Simulation summary

PBEsol gives hexagonal Ga$_{3}$Ba$_{2}$Si (P$\bar{6}$m2) a cell volume per atom of 26.9 Å3/atom.

PBEsol predicts that monoclinic Cd$_{4}$Mg$_{2}$SeS$_{4}$Te (Cm) has a cell volume per atom of 26.1 Å3/atom.

In the lab, WCuO4 (P-1) shows a volume of 11.02 Å³/atom (diffraction). HSE06 gives monoclinic wolframite-type WCuO$_{4}$ (P2/c) (remark: not the ground state) a cell volume per atom of 11.0 Å3/atom.

PET-OMat-S (machine-learned potential) predicts that tetragonal Ga$_{2}$PtRh$_{4}$Fe (P4/mmm) has a cell volume per atom of 13.9 Å3/atom.

PBEsol gives orthorhombic BiCaO$_{2}$I (Cmcm) a cell volume per atom of 21.0 Å3/atom.

PET-OMAD-S+D3(BJ) (machine-learned potential) gives BiSbTe3 (R3m) a cell volume per atom of 30.6 Å3/atom.

EAM (force field) gives monoclinic Pt$_{3}$CuNi$_{4}$Co$_{2}$ (C2) a cell volume per atom of 11.9 Å3/atom.

HSE06 predicts that tetragonal Ga$_{2}$GeSe (I$\bar{4}$2d) has a cell volume per atom of 24.0 Å3/atom.

PBEsol predicts that orthorhombic Zn$_{2}$PdLaSi (Imm2) has a cell volume per atom of 18.3 Å3/atom.

r2SCAN gives monoclinic Sn$_{4}$AuPd$_{2}$ (C2/m) a cell volume per atom of 22.0 Å3/atom.

PET-OMat-S+D3(BJ) (machine-learned potential) predicts that monoclinic AsSBr (P2$_{1}$/m) has a cell volume per atom of 25.1 Å3/atom.

PBEsol gives monoclinic ordered Cs$_{1.5}$K$_{0.5}$AgAs (Pm) a cell volume per atom of 33.8 Å3/atom.